Boltzmann equation in the hybrid HSE06 predicts that GaMg₂PN₄ (Pmn2₁) has a proportion of lattice thermal conductivity due to interband phonon tunnelling at 300 K (Boltzmann transport, HSE06) of 0.48 %, a κL anisotropy (max/min) at 300 K from the HSE06 phonon BTE of 1.52, a HSE06 Boltzmann-transport lattice thermal conductivity κl along the poorest-conducting direction at 300 K of 33.27 W m⁻¹ K⁻¹, a mean phonon Γ/ω (HSE06, 300 K) of 0.6 % and an average lattice thermal conductivity at 300 K (HSE06) of 43.48 W m⁻¹ K⁻¹.
Boltzmann equation in the hybrid HSE06 predicts that HfMgO₃ (R3c) has a proportion of lattice thermal conductivity due to interband phonon tunnelling at 300 K (Boltzmann transport, HSE06) of 2.41 %, a κL anisotropy (max/min) at 300 K from the HSE06 phonon BTE of 1.21, a HSE06 Boltzmann-transport lattice thermal conductivity κl along the poorest-conducting direction at 300 K of 10.94 W m⁻¹ K⁻¹, a mean phonon Γ/ω (HSE06, 300 K) of 1.4 % and an average lattice thermal conductivity at 300 K from the Boltzmann transport equation (HSE06) of 11.69 W m⁻¹ K⁻¹.
Boltzmann equation in the hybrid HSE06 gives trirutile Ta₂CoO₆ a proportion of lattice thermal conductivity due to interband phonon tunnelling at 300 K (Boltzmann transport, HSE06) of 9.57 % and a HSE06-BTE average phonon linewidth normalized by frequency at 300 K of 3.02 %.
Boltzmann equation in the hybrid HSE06 gives alpha-V₂Cu₃O₈ (P1̄) a proportion of lattice thermal conductivity due to interband phonon tunnelling at 300 K (Boltzmann transport, HSE06) of 4.88 % and a mean phonon Γ/ω (HSE06, 300 K) of 1.8 %.
Boltzmann equation in the hybrid HSE06 gives MgMnO3 (R-3) a proportion of lattice thermal conductivity due to interband phonon tunnelling at 300 K (Boltzmann transport, HSE06) of 1.49 % and a mean phonon Γ/ω (HSE06, 300 K) of 0.9 %.
Boltzmann equation in the hybrid HSE06 predicts that Li3TaO4 (P2/c) has a proportion of lattice thermal conductivity due to interband phonon tunnelling at 300 K (Boltzmann transport, HSE06) of 30.35 %, a κL anisotropy (max/min) at 300 K from the HSE06 phonon BTE of 1.51, a HSE06 Boltzmann-transport lattice thermal conductivity κl along the poorest-conducting direction at 300 K of 2.04 W m⁻¹ K⁻¹, a HSE06-BTE average phonon linewidth normalized by frequency at 300 K of 5.82 % and an average lattice thermal conductivity at 300 K (HSE06) of 2.49 W m⁻¹ K⁻¹.
Boltzmann equation in the hybrid HSE06 gives Y₂CaTe₄ (P2/m) a proportion of lattice thermal conductivity due to interband phonon tunnelling at 300 K (Boltzmann transport, HSE06) of 3.11 %, a κL anisotropy (max/min) at 300 K from the HSE06 phonon BTE of 2.15, a HSE06 Boltzmann-transport lattice thermal conductivity κl along the poorest-conducting direction at 300 K of 1.83 W m⁻¹ K⁻¹, a HSE06-BTE average phonon linewidth normalized by frequency at 300 K of 1.38 % and an average lattice thermal conductivity at 300 K (HSE06) of 3.05 W m⁻¹ K⁻¹.
Boltzmann equation in the hybrid HSE06 gives Zn₂MgS₃ (Cmc2₁) a proportion of lattice thermal conductivity due to interband phonon tunnelling at 300 K (Boltzmann transport, HSE06) of 0.93 %, a κL anisotropy (max/min) at 300 K from the HSE06 phonon BTE of 1.15, a HSE06 lattice thermal conductivity along the least conductive direction at 300 K of 14.4 W m⁻¹ K⁻¹, a HSE06-BTE average phonon linewidth normalized by frequency at 300 K of 1.28 % and an average lattice thermal conductivity at 300 K from the Boltzmann transport equation (HSE06) of 15.43 W m⁻¹ K⁻¹.
Boltzmann equation in the hybrid HSE06 gives TlZr₂N (P6₃/mmc) a proportion of lattice thermal conductivity due to interband phonon tunnelling at 300 K (Boltzmann transport, HSE06) of 0.39 % and a HSE06-BTE average phonon linewidth normalized by frequency at 300 K of 0.58 %.
Boltzmann equation in the hybrid HSE06 predicts that GeO2 (I-42d) has a proportion of lattice thermal conductivity due to interband phonon tunnelling at 300 K (Boltzmann transport, HSE06) of 2.01 %, a κL anisotropy (max/min) at 300 K from the HSE06 phonon BTE of 1.39, a HSE06 Boltzmann-transport lattice thermal conductivity κl along the poorest-conducting direction at 300 K of 8.05 W m⁻¹ K⁻¹, a HSE06-BTE average phonon linewidth normalized by frequency at 300 K of 1.82 % and an average lattice thermal conductivity at 300 K (HSE06) of 10.1 W m⁻¹ K⁻¹. Experimentally, GeO2 (P42/mnm) has a thermal conductivity of 52.9 W/(m K) (film, 1100 nm, along c, 300 K, time-domain thermoreflectance).
Boltzmann equation in the hybrid HSE06 gives CuInSeS (I212121) a proportion of lattice thermal conductivity due to interband phonon tunnelling at 300 K (Boltzmann transport, HSE06) of 1.89 %, a κL anisotropy (max/min) at 300 K from the HSE06 phonon BTE of 1.07, a HSE06 Boltzmann-transport lattice thermal conductivity κl along the poorest-conducting direction at 300 K of 5.49 W m⁻¹ K⁻¹, a HSE06-BTE average phonon linewidth normalized by frequency at 300 K of 2.82 % and an average lattice thermal conductivity at 300 K (HSE06) of 5.7 W m⁻¹ K⁻¹.
Boltzmann equation in the hybrid HSE06 gives MgGeP2 (I-42d) a proportion of lattice thermal conductivity due to interband phonon tunnelling at 300 K (Boltzmann transport, HSE06) of 0.88 %, a κL anisotropy (max/min) at 300 K from the HSE06 phonon BTE of 1.14, a HSE06 Boltzmann-transport lattice thermal conductivity κl along the poorest-conducting direction at 300 K of 23.16 W m⁻¹ K⁻¹, a HSE06-BTE average phonon linewidth normalized by frequency at 300 K of 0.67 %, an average lattice thermal conductivity at 300 K from the Boltzmann transport equation (HSE06) of 24.22 W m⁻¹ K⁻¹ and an average lattice thermal conductivity at 300 K for a grain size of 20 nm (HSE06) of 4.76 W m⁻¹ K⁻¹.